## LiSeSbS in No. 6
PET-OMAD-S (machine-learned potential) results
G_VRH: 14.56 GPa
VRH-averaged elastic modulus E: 38.97 GPa
VRH Poisson's ratio: 0.338
polycrystalline longitudinal sound velocity: 3.632 km/s
aggregate shear-wave velocity VS: 1.795 km/s
θD from the mean sound velocity: 214.0 K

## LaScAl2 in No. 225
GGA-PBEsol results
θD from the mean sound velocity: 357.7 K

## YMn2Ge2 in No. 139
BEEF-vdW results
DOS near EF (about ±0.2 eV): 0.595 states/eV per atom
spin polarization near the Fermi level: -30.89 %
largest atomic spin magnetic moment: 2.222 Bohr magnetons
observed: ordered moment 2.23 μB (for Mn, 2 K, neutron powder diffraction)

## Sc2CuIn in P4/mmm, on the lattice of Sc2AuIn
BLYP results
DOS near EF (about ±0.2 eV): 0.960 states/eV per atom
⟨vF⟩: 2.766 10⁵ m/s

## Y4Zr4Pb3Sb in No. 107
HSE12s results
DOS near EF (about ±0.4 eV): 0.597 states/eV per atom

## Ca2PH in P-3m1
AFQMC results
cohesive energy of the solid: 3.071 eV per atom

## HfZr2O6 in No. 8
GGA-PBEsol results
B0: 143 GPa

## ScIn4N5 in No. 119
HSE results
calculated VBM–CBM gap: 1.15 eV

## Mg3SnO in No. 221
GGA-PBEsol results
lowest zone-center optical phonon frequency (negative if imaginary): 157.2 1/cm

## NaAg4Cl5 in No. 139
PET-OMat-S (machine-learned potential) results
E_form: -0.85 eV per atom

## YVN2 in No. 194, on the lattice of YNbN2
PET-OMat-S (machine-learned potential) results
lowest zone-center optical phonon frequency (negative if imaginary): 73.07 1/cm

## tetragonal BaWO4
r²SCAN results
atomic volume: 16.8 A^3/atom